{"formula": "rhombohedral Fe3Pt", "sg": "R-3m", "experiment": "Fe3Pt (Pm-3m): volume = 14.49 Å³/atom (diffraction)", "xc": "EAM (force field)", "atomic volume [A^3/atom]": 12}
{"formula": "tetragonal Al6PdCa", "sg": "P4/mmm", "xc": "HSE", "computed E_gap [eV]": 0.0}
{"formula": "orthorhombic GaIn4As5", "sg": "Imm2", "case": "uniaxial ε_[100] = -3%, ε_⊥ = 0", "experiment": "In0.8Ga0.2As (alloy, zinc blende, F-43m): band gap = 0.56 eV (film, 77 K, photoluminescence)", "xc": "r²SCAN", "computed direct band gap [eV]": 0.160}
{"formula": "tetragonal In2CuAsSe2", "sg": "I-4m2", "xc": "WC", "lowest zone-center optical phonon frequency (negative if imaginary) [cm^-1]": 38.98}
{"formula": "cubic Sn2Ag", "sg": "Fm-3m", "case": "under biaxial strain of -1.6% in the (111) plane", "xc": "HSEsol", "remark": "without LO-TO splitting", "top zone-centre optical mode [cm^-1]": 127}
{"formula": "tetragonal VSb2", "sg": "I4/mcm", "case": "-3% biaxial (110) strain at constant perpendicular cell length", "xc": "r²SCAN", "electronic density of states near the Fermi level (within about 0.2 eV) [states/eV per atom]": 0.654, "E(ε) − E(0) [meV atom⁻¹]": 32.26, "avg. in-plane stress (+ = tension) [GPa]": -9.354}
{"formula": "MgZrAuAg", "sg": "F-43m", "xc": "WC", "formation energy per atom [eV per atom]": -0.4}
{"formula": "rhombohedral RbBrF2", "sg": "R-3m", "xc": "SevenNet-l3i5 (machine-learned potential)", "remark": "doubtful: it relaxed to a cell whose proportions differ from the given one's by over 8%", "elastic constant C44 [GPa]": 0.99, "VRH Poisson's ratio": 0.417, "aggregate compressional wave velocity V_P [km/s]": 2.326, "shear sound speed (polycrystalline) [km/s]": 0.876, "θ_D from elastic constants [K]": 98.15}